Computed values

With PBEsol, we obtain for orthorhombic Hf2SrBaO6 (Imm2, orthorhombic) a volume of 13.9 Å³ per atom. Experiment gives YS (Fm-3m) a volume of 20.65 Å³/atom (diffraction). With AM05, we obtain for NaCl-type yttrium monosulfide a volume of 20.4 Å³ per atom.